DFT results

Task: estimate the LDA result for NaZn₂Ge₂ (space group I4/mmm) (uniaxial strain ∥ [001]: +1%).
Answer: DOS near EF (about ±0.2 eV) 0.182 states/eV per atom, E(ε) − E(0) 0.564 meV/atom and σ (uniaxial, tension positive) 1.297 GPa

Q: What does GGA-PBE give for TaNbV3Mn (space group R3m) (-2% biaxial strain in the (0001) plane)?
A: The DOS near EF (about ±0.2 eV) is 0.504 states/eV per atom, the E(ε) − E(0) is 11.60 meV/atom and the ⟨σ∥⟩ (tension positive) is -6.226 GPa.

Task: estimate the LAK result for ZrNb₂MoN₄ (space group Cm) (biaxial ε∥ = +1%, (100) plane).
Answer: DOS near EF (about ±0.2 eV) 0.217 states/eV per atom

Task: estimate the GGA-PBE result for YHfCoNi (space group Pmc21) (+2.4% uniaxial strain along [100]).
Answer: DOS near EF (about ±0.2 eV) 0.743 states/eV per atom, E(ε) − E(0) 1.382 meV/atom and σ (uniaxial, tension positive) 1.214 GPa

Task: estimate the LDA result for stannite Cu₂MnSnS₄ (space group I4̄2m).
Answer: DOS near EF (about ±0.2 eV) 0.165 states/eV per atom, spin polarisation near the Fermi level 20.78 % and max. atomic spin moment ms 3.964 Bohr magnetons
Experiment gives Cu2MnSnS4 (I-42m) an ordered moment of 4.28 μB (for Mn, at 2 K, by neutron diffraction, on a single crystal).

Q: What does r²SCAN give for In₃Sn (space group Cmmm) (+1.5% equibiaxial strain in (010), other strain components zero)?
A: The DOS near EF (about ±0.2 eV) is 0.442 states/eV per atom, the mean magnitude of the group velocity on the Fermi surface is 10.38 10⁵ m/s, the E(ε) − E(0) is 3.781 meV/atom and the ⟨σ∥⟩ (tension positive) is 1.492 GPa.

Task: estimate the GGA-PBE result for NaS (space group Pm3̄m).
Answer: DOS near EF (about ±0.2 eV) 0.874 states/eV per atom and mean magnitude of the group velocity on the Fermi surface 5.091 10⁵ m/s

Q: What does LDA give for IrPtSi2 (space group P21/m) (+2% biaxial strain in the (010) plane)?
A: The DOS near EF (about ±0.2 eV) is 0.200 states/eV per atom, the E(ε) − E(0) is 12.40 meV/atom and the ⟨σ∥⟩ (tension positive) is 6.236 GPa.

Task: estimate the r²SCAN result for V₃Sb₂ (space group R3̄m).
Answer: DOS near EF (about ±0.2 eV) 0.785 states/eV per atom

Q: What does GGA-PBE give for HfTaC2 (space group P4/mmm) (on the lattice of TiTaC2)?
A: The DOS near EF (about ±0.2 eV) is 0.253 states/eV per atom, the mean magnitude of the group velocity on the Fermi surface is 8.184 10⁵ m/s, the shear modulus (VRH average) is 264.5 GPa, the polycrystalline Young's modulus (Hill) is 653.1 GPa, the second-order elastic constant C11 is 735.5 GPa and the second-order elastic constant C12 is 326.5 GPa.
Measurements on unstrained HfTaC2 (alloy, Fm-3m) find a Young's modulus of 559.3 GPa.

Q: What does GGA-PBE give for Nb₃TaCN₃ (space group Pmm2)?
A: The DOS near EF (about ±0.2 eV) is 0.478 states/eV per atom.

Task: estimate the AM05 result for TiTaSiGe (space group Pmmm) (uniaxial strain ∥ [100]: +2%).
Answer: DOS near EF (about ±0.2 eV) 0.503 states/eV per atom

Q: What does LAK give for In₄N₃As (space group Amm2)?
A: The DOS near EF (about ±0.2 eV) is 0.104 states/eV per atom.

Task: estimate the r²SCAN result for B₂NAs (space group C2/m) (at the lattice parameters of B₂NP).
Answer: DOS near EF (about ±0.2 eV) 0.229 states/eV per atom

Q: What does GGA-PBE give for CsKCr4As4 (space group C2/m)?
A: The DOS near EF (about ±0.2 eV) is 0.347 states/eV per atom.

Task: estimate the GGA-PBEsol result for D022 Pd3Ta (space group I4/mmm).
Answer: DOS near EF (about ±0.2 eV) 0.355 states/eV per atom, mean magnitude of the group velocity on the Fermi surface 5.336 10⁵ m/s, shear modulus (VRH average) 100.1 GPa, polycrystalline Young's modulus (Hill) 263.7 GPa, second-order elastic constant C11 322.4 GPa and second-order elastic constant C12 214.4 GPa